Calculations on an orthorhombic RhCoAs(0 1 0) slab (space group #62) (5.7 Å thick film) with PBE yield a mean nearest-neighbor separation of 2.379 Å, a slab thickness between the outermost nuclei of 4.056 Å and a shortest interatomic distance d_min of 2.318 Å.

With rev-vdW-DF2, we obtain for a neutral H interstitial in rhombohedral ordered Si2.5Ge1.5C (space group #160) (30-site supercell, all Δμ = 0 relative to the elemental phases) (remark: doubtful: it includes the strain energy of another functional's geometry) a defect formation enthalpy ΔH_f of 0.12 eV.

With Stillinger-Weber (force field), we obtain for orthorhombic Cd2Zn2SeS3 (space group #42) a shear modulus (VRH average) of 35.24 GPa, a VRH Young's modulus of 90.35 GPa, an ω_max(Γ) of the simulation cell of 436.3 cm⁻¹ and a ΔH_mix relative to CdZnS2 (P-4m2) and CdZnSe2 (P-4m2) of 6.557 meV/atom.

Calculations on a (100) thin film of TaW (ca. 11 Å thick) with PBEsol yield a unit-cell edge length a of 3.198 Å, a cell parameter along the b axis of 6.462 Å, a mean nearest-neighbor separation of 2.689 Å and a height difference Δz between the highest and lowest atoms of 9.513 Å.

With HSE06@PBE, we obtain for an atomically thin sheet of rhombohedral BiSbSeTe2 (space group #160) (2-layer) a computed band gap of 0.66 eV.

With PBEsol+D3(BJ), we obtain for an In dopant on a Ge site in β-Ge3N4 (space group #176) (substitution level 1/12) (remark: doubtful: it includes the strain energy of another functional's geometry) a ΔE_sub of 2.66 eV.

Calculations on triclinic SnSiGe2O8 (space group #2) with RPBE (remark: doubtful: it includes the strain energy of another functional's geometry) yield a ΔH_mix relative to SnGeO4 (P21/c) and SiGeO4 (P21/c) of -14.06 meV/atom.

Calculations on an atomically thin sheet of tungstenite (WS2) (space group #194) (2-layer) with LDA yield a computed band gap of 1.25 eV. Experiment gives WS2 (monolayer, P63/mmc) an optical gap of 1.96 eV (monolayer, 300 K, photoluminescence).

Calculations on rhombohedral Au9Cd3SnPb2 (space group #146) with LDA yield a computed band gap of 0.00 eV.

Calculations on a D022 VAl3(1 0 0) slab (space group #139) (7.5 Å thick film) with PBEsol yield a density of states N(E) averaged over approximately E_F ± 0.2 eV of 0.640 states/eV per atom, a spin polarisation of the electronic states near the Fermi level of -8.45 % and a largest on-site spin moment of 0.952 μ_B.

With PBE, we obtain for an orthorhombic CrZn2Te3(0 1 0) slab (space group #44) (6.6 Å thick film) a density of states N(E) averaged over approximately E_F ± 0.2 eV of 0.650 states/eV per atom, a spin polarisation of the electronic states near the Fermi level of 100 % and a largest on-site spin moment of 3.580 μ_B.

Calculations on an Al dopant on a Ge site in α-quartz GeO2 (space group #154) (11.1% Al doping) with LDA yield a net μ_spin per cell of 1 μ_B and a largest on-site spin moment of 0.231 μ_B.

With WC, we obtain for the (10-11) surface of Ba2N (space group R-3m) (10.1 Å film) a density of states N(E) averaged over approximately E_F ± 0.2 eV of 0.520 states/eV per atom.

Calculations on an In dopant on a Mg site (next to 1 Se and 3 Te) in hexagonal Mg3SeTe2 (space group #186) (substitution level 1/18) with HSE06 yield a computed maximum gap around the Fermi energy of 1.826 eV, a computed E_LUMO − E_HOMO of 0.315 eV, a net μ_spin per cell of 0.986 μ_B and a largest on-site spin moment of 0.253 μ_B.

With r²SCAN, we obtain for Sn2S3Se (space group P21/m) (remark: doubtful: it includes the strain energy of another functional's geometry) a formation enthalpy of -0.48 eV atom⁻¹.

Calculations on a cubic Ni(3 1 1) slab (space group #225) (11.4 Å thick film) with LDA yield a density of states N(E) averaged over approximately E_F ± 0.2 eV of 1.720 states/eV per atom, a spin polarisation of the electronic states near the Fermi level of -77.72 % and a largest on-site spin moment of 0.691 μ_B.

With PBEsol, we obtain for triclinic SnGeSi2O8 (space group #1) a static ε_r of 5.2.

Calculations on a Si dopant on an As site in rhombohedral ordered GaP0.75As0.25 (space group #166) (substitution level 1/4) with PBE (remark: doubtful) yield a net μ_spin per cell of 0.362 μ_B and a largest on-site spin moment of 0.036 μ_B.

With PBEsol, we obtain for a (111) thin film of GdPt3 (ca. 9 Å thick) a unit-cell edge length a of 5.771 Å, a mean nearest-neighbor separation of 2.827 Å and a height difference Δz between the highest and lowest atoms of 7.465 Å.

Calculations on a Ga dopant on a Sn site in tetragonal ordered Sn0.5Ge0.5Se2 (space group #82) (substitution level 1/5) with PBE yield a unit-cell edge length a of 6.072 Å, a c of 10.09 Å, an average nearest-neighbor distance at the 4-coordinate dopant site of 2.451 Å and a per-atom volume change ΔV/V_0 of -3.191 %.

Calculations on monoclinic Y2Sc2AlN5 (space group #8) with LDA (remark: doubtful: it includes the strain energy of another functional's geometry) yield a formation enthalpy of -1.92 eV atom⁻¹.

With HSE03, we obtain for the neutral Sn self-interstitial in monoclinic ordered Sn0.5Si2.5N4 (space group #6) (cell size N_atoms = 28) a computed maximum gap around the Fermi energy of 2.209 eV and a computed E_LUMO − E_HOMO of 2.209 eV.

Calculations on WCrO6 (space group Imma) with r²SCAN yield a mean atomic volume of 14.2 A^3/atom.

With vdW-DF-C09, we obtain for a monoclinic LaYO3(0 0 1) slab (space group #12) (22.9 Å thick film) (remark: doubtful: it includes the strain energy of another functional's geometry) a specific surface energy of 1.07 J m-2.

Calculations on a sheet of β-GaS (space group P63/mmc) (2 layers) with PBE+D3(BJ) yield an ionization potential (IP) of 5.95 eV. When GaS (P63/mmc) is measured, the ionisation energy is 6.5 eV (ultraviolet photoemission in ultrahigh vacuum).

With r²SCAN, we obtain for Sn substituting for Nb in Li2BiNbO6 (space group R-3) (1 in 4) a net μ_spin per cell of 1 μ_B and a largest on-site spin moment of 0.089 μ_B.

With r²SCAN, we obtain for tetragonal TiMoC (space group #119) a mean atomic volume of 12.9 A^3/atom.

Calculations on a neutral Ge-on-Si antisite (site 3 of 5) in trigonal ordered Ge0.375Si0.625 (space group #156) (cell size N_atoms = 32) with HSE06@PBE yield a computed maximum gap around the Fermi energy of 0.864 eV and a computed E_LUMO − E_HOMO of 0.864 eV.

Calculations on a neutral Cd-on-Mg antisite in trigonal MgCd3Zn2O6 (space group #156) (48-site supercell, all Δμ = 0 relative to the elemental phases) with PBEsol yield a defect formation enthalpy ΔH_f of 3.25 eV.

With PBE0@PBE, we obtain for the (11-20) surface of wurtzite ZnSe (space group P63mc) (6.0 Å film) an ionization potential (IP) of 6.99 eV. In experiments on ZnSe (F-43m), the ionisation energy is 6.7 eV (approximate value).

Calculations on a Sn dopant on a Nb site in orthorhombic ordered Ta0.5Nb0.5C (space group #51) (substitution level 1/8) with r2SCAN+SOC yield a density of states N(E) averaged over approximately E_F ± 0.4 eV of 0.342 states/eV per atom.

With HSE03, we obtain for a tetragonal In2GaAs3(1 0 0) slab (space group #119) (4.2 Å thick film) an electron affinity χ of 3.66 eV.